Simulation summary

[PBEsol] ZrSiGe2 [P-4m2]: atomic volume = 24.4 Å³ per atom
[PET-MAD-S 1.6 (machine-learned potential)] NbSiC2 [P3m1]: atomic volume = 12.4 Å³ per atom
[PBE+D3(BJ)] S [P3121]: atomic volume = 23.8 Å³ per atom; vs experimental value: S (Fddd): volume 26.15 Å³/atom (293 K, diffraction)
[PBEsol] Ge3Si3N8 [Pm], -2% biaxial strain in the (001) plane: atomic volume = 11.3 Å³ per atom